Simulation summary

MgY3N [Imma] was studied in r²SCAN, where its bulk modulus equals 72 GPa.
Within r²SCAN, Al7Au3Sm [R-3c] is found to have a bulk modulus of 112 GPa.
CdCuAgSiTe4 [I-4] was studied in r2SCAN+rVV10, where its bulk modulus equals 52 GPa.
ThGeTe [I4/mmm] was studied in r²SCAN, where its bulk modulus equals 78 GPa.
Within r²SCAN, AlRuMn2 [F-43m] is found to have a bulk modulus of 147 GPa.
Within r²SCAN, CoNiGa2 [Fm-3m] is found to have a bulk modulus of 172 GPa.
Within r2SCAN+rVV10, MgGeP2 [I-42d] is found to have a bulk modulus of 73 GPa.
Within r2SCAN+rVV10, In2TeS4 [I4/m] is found to have a bulk modulus of 27 GPa.
Within r2SCAN+rVV10, Na2Mg(SO4)2·4H2O [P21/c] is found to have a bulk modulus of 42 GPa. As measured, it has a bulk modulus of 36 GPa (by x-ray diffraction under pressure, on a single crystal).
Within r2SCAN+U, FeCu5O8 [F-43m] is found to have a bulk modulus of 186 GPa.
Within r2SCAN+U, KFeO2 [Immm] is found to have a bulk modulus of 49 GPa.
BaSr4O5 [R-3m] was studied in r2SCAN+U, where its bulk modulus equals 89 GPa.